Computed values

Li2 Pt1 [P6/mmm] was studied in PBEsol, where its unit-cell parameter a equals 4.138 Å, its cell length c equals 2.647 Å, its mass density equals 8.842 g/cm^3, its average distance from each atom to its closest neighbor equals 2.475 Å and its shortest interatomic contact equals 2.389 Å. In the lab, Li2 Pt1 (P6/mmm) shows a = 4.2, c = 2.655 Å (diffraction).
NaLiSe [F-43m] was studied in MACE-MPA-0 (machine-learned potential), where its E_mix (ref. Li2Se and Na2Se, both Fm-3m) equals 57.60 meV atom⁻¹.
The (010) face of Ge1 N2 O1 Si1 [Cm] (6.0 Å film) was studied in HSE03, where its calculated E_g (direct) equals 2.848 eV.
Within PBE, the (010) face of Fe2 Ga1 N3 [Imm2] (14.2 Å film) (remark: doubtful) is found to have an electronic density of states near the Fermi level (within about 0.2 eV) of 0.575 states/eV per atom.
A neutral Sn antisite on the Si site in C5 Si4 Sn1 [I-4] (30-atom cell) was studied in HSE06+D3(BJ), where its calculated largest E_g near the Fermi energy equals 2.426 eV and its calculated E_LUMO − E_HOMO equals 2.426 eV.
Within PBEsol, C2 Ge2 Pb3 Sn1 [R3m] is found to have an electronic density of states near the Fermi level (within about 0.4 eV) of 0.446 states/eV per atom.
Al2 N1 P1 [R3m] was studied in MACE-MPA-0 (machine-learned potential), where its atomic volume equals 15.2 Å^3/atom.
Al1 Ga1 O6 Sc2 [R3] was studied in PBE0, where its calculated largest E_g near the Fermi energy equals 6.974 eV and its calculated E_LUMO − E_HOMO equals 6.974 eV.
Within PBEsol+D3(BJ), As1 Bi4 Br1 Se2 Te2 [Cm] is found to have an E_mix (ref. Bi4AsTe4Br and Bi4AsSe4Br, both C2/m) of 3.398 meV atom⁻¹.
Within WC, Ga2 In1 O6 Sc1 [R3] (remark: doubtful) is found to have a hole effective mass m_h* harmonically averaged over directions of 1.957 mₑ.
Within PBE+D4, Al2 As1 In1 Sb2 [Cm] (remark: doubtful: it includes the strain energy of another functional's geometry) is found to have an E_f of -0.13 eV atom⁻¹.
WMoS2Se2 [Cm] was studied in HSE06@PBE, where its calculated VBM–CBM gap equals 1.33 eV. Experiment gives WMoS2Se2 (alloy, P63/mmc) an optical gap of 1.74 eV (nanostructure, UV-Vis absorbance).
The (11-20) face of Hf1 N2 V1 [P-6m2] (8.9 Å film) was studied in PBE, where its surface formation energy equals 1.94 J/m^2.
The (110) face of theta-alumina (8.6 Å film) was studied in PBEsol, where its ionisation energy equals 6.56 eV.
The (110) face of Al1 Cu1 In1 [Fmmm] (4.4 Å film) was studied in PBE (remark: doubtful: it includes the strain energy of another functional's geometry), where its surface formation energy equals 0.90 J/m^2.
The (10-10) face of N3 Ti1 Zr2 [P-3m1] (5.5 Å film) was studied in PBEsol, where its average distance from each atom to its closest neighbor equals 2.029 Å, its height difference between the highest and lowest nuclei in the film equals 4.195 Å and its shortest interatomic contact equals 1.916 Å.
Within PBE+D3, the (10-10) surface of wurtzite InN [P63mc] (12.3 Å film) is found to have a surface formation energy of 1.43 J/m^2.
The (0001) surface of hexagonal-diamond Ge [P63/mmc] (13.2 Å film, hydrogen-capped) was studied in PBE, where its ionisation energy equals 4.11 eV.
A neutral Si antisite on the Pt site in Hf1 Pt1 Si2 [Pmc21] (32-atom cell, from the pure elements) was studied in SCAN (remark: doubtful: it includes the strain energy of another functional's geometry), where its E_form equals 2.63 eV.
Ge1 Se2 Sn1 [Pmn21] was studied in LDA, where its K_0 equals 39 GPa.
Within PBE, Mo1 N1 Ta1 [P4/nmm] is found to have an electronic density of states near the Fermi level (within about 0.4 eV) of 0.280 states/eV per atom.
Within rev-vdW-DF2, As [Cmce] is found to have an electronic density of states near the Fermi level (within about 0.2 eV) of 0.066 states/eV per atom.
The (010) face of C1 N2 Nb3 [Amm2] (4.6 Å film) was studied in r2SCAN, where its surface formation energy equals 3.32 J/m^2.
The (010) face of titanium monosilicide [Cmmm] (16.5 Å film) was studied in PBE, where its work function Φ equals 3.31 eV.